DFT results

Q: What does DFT-LDA give for MgHg2Te3 [Imm2] (P = 6 GPa) (remark: without LO-TO splitting)?
A: The highest zone-center phonon is 315 cm-1.

Q: What does r²SCAN+D3(BJ) give for α-vanadia [Pmmn] (remark: without LO-TO splitting)?
A: The highest zone-center phonon is 1047 cm-1.
Measurements on it find a highest zone-centre phonon of 996 cm⁻¹ (layered V2O5 (PDF 41-1426), powder, operando Raman spectroscopy).

Task: estimate the PET-OMat-S (machine-learned potential) result for BeZnS2 [P-4m2] (remark: without LO-TO splitting).
Answer: highest zone-center phonon 551 cm-1

Q: What does PBE0+SOC give for LiInTe2 [P-3m1] (at 2 GPa) (remark: without LO-TO splitting)?
A: The highest zone-center phonon is 265 cm-1.